First-principles data

Compound	Space group	Functional	Remark	Formation enthalpy [eV per atom]	observed
27R-silicon carbide	-	WC	doubtful: it includes the strain energy of another functional's geometry	-0.26	SiC (phase not stated): formation enthalpy -15 kcal/mol (298 K)
Li9Tb2Co3As7	P-6	DFT (PBE)	-	-0.56	-
Ge2BiGaSe5	P3m1	rev-vdW-DF2	-	-0.30	-
PdMoTe4	P2/m	rev-vdW-DF2	-	-0.11	-
Nb2SC MAX phase	-	DFT (PBEsol)	-	-0.96	-
MgCdZnO3	#4	MACE-MPA-0+D3(BJ) (machine-learned potential)	-	-1.85	-
Pt3NiSi4	#26	r2SCAN+rVV10	doubtful: it includes the strain energy of another functional's geometry	-0.64	-
BaAu5	#191	DFT (PBE)	-	-0.46	-
TaFe2	#194	PET-OMat-S (machine-learned potential)	-	-0.21	formation enthalpy -57.8 kJ/mol
rock-salt GaN	Fm-3m	PET-MAD-S 1.6+D3(BJ) (machine-learned potential)	-	-0.29	GaN (P63mc): formation enthalpy -160 kJ/mol (298 K, thermochemical tables)
ZrSSe	#160	DFT (PBE)	doubtful: it includes the strain energy of another functional's geometry	-1.27	-
CaZrAsBr	#47	DFT (PBEsol)	-	-0.96	-
Mg2CuO3	Immm	BLYP	doubtful	-2.20	-
Zr3Si3N8	#174	RPBE	doubtful: it includes the strain energy of another functional's geometry	-0.89	-
S2MoO9	P4/mmm	DFT (PBE)	doubtful	-0.40	-
Ti4H5	#111	DFT (PBEsol)	doubtful: it includes the strain energy of another functional's geometry	-0.49	-
GaAl5P6	P3m1	PBE+D3(BJ)	doubtful: it includes the strain energy of another functional's geometry	-0.55	-
K4P3I3	#8	DFT (PBE)	-	-0.80	-
AlWCo4	#216	DFT (PBEsol)	-	-0.10	-
Ni5Au3	#139	r2SCAN meta-GGA	doubtful: it includes the strain energy of another functional's geometry	0.16	-
ScTaNO	#187	TPSS	doubtful: it includes the strain energy of another functional's geometry	-1.86	-
ScIn2N3	#156	PW91	doubtful: it includes the strain energy of another functional's geometry	-0.50	-
Al4Se3S	#156	PET-OMat-S+D3(BJ) (machine-learned potential)	-	-0.71	-
In6PAs5	#156	SevenNet-l3i5 (machine-learned potential)	-	-0.23	-